Computed values

Within r²SCAN+rVV10, Ga(CO₃)F (#2) is found to have a density of 3.92 g/cm³, an energy above competing phases of 26 meV/atom and a cohesive energy of 5.28 eV/atom.
chromium arsenate (CrAsO₄) (#109) was studied in r²SCAN+U, where its bulk modulus equals 223 GPa.
Within r²SCAN, the (0001) surface of Cr₄GaC₂As (#194) is found to have a work function of 5.4 eV.
Within r²SCAN, LuIrBe4 (F-43m) is found to have a volume of 11 Å³/atom.
Within r²SCAN, Y₄B (#10) is found to have a density of 4.42 g/cm³, an energy above competing phases of 21 meV/atom, a cohesive energy of 4.70 eV/atom and a states at Fermi level of 0.75 per eV per atom.
BaSrIn4 (P-6m2) was studied in the RPA on formation and cohesion (on r²SCAN's orbitals), where its cohesive energy by the RPA equals 2.73 eV per atom.
Within r²SCAN+rVV10, Cu₂Ta₂Se₅ (#3) is found to have a volume of 22 Å³/atom.
mercury(II) metavanadate (HgV₂O₆) (#60) was studied in r²SCAN, where its volume equals 11 Å³/atom. As measured, HgV2O6 (Pbca) has a volume of 11.81 Å³/atom (diffraction).
Within r²SCAN+DMFT at 600 K with a fixed double counting, W₆Co₆Si (#166) (double counting: fixed, bands: r2scan, kelvin: 600) is found to have a magnetic ions' share of the states at the poorer edge of the gap by DMFT, taken as 0 if there is no gap or a wide band sets it of 0.00 %.
Within r²SCAN+rVV10, gallium selenide (GaSe) (#138) is found to have a volume of 23 Å³/atom. When GaSe (P63/mmc) is measured, the volume is 24.13 Å³/atom (diffraction).
Within r²SCAN+rVV10, ZrTiWO₇ (#14) is found to have a formation energy of -3.0 eV/atom.
Within PET-MAD, harmonic, on a structure that the potential relaxed and DFT didn't, ScRu₃Ge (#62) is found to have a lowest optical phonon at Γ (negative if imaginary) by a learned potential of 71 cm⁻¹, a highest phonon at Γ without the LO shift by a learned potential of 286 cm⁻¹, a lowest phonon among the waves that double the cell (negative if imaginary) by a learned potential of 44 cm⁻¹, a most imaginary phonon (negative, or 0 if there is none) by a learned potential of 0 cm⁻¹, a top of the phonon spectrum by a learned potential of 295 cm⁻¹ and a mean phonon frequency by a learned potential of 184 cm⁻¹.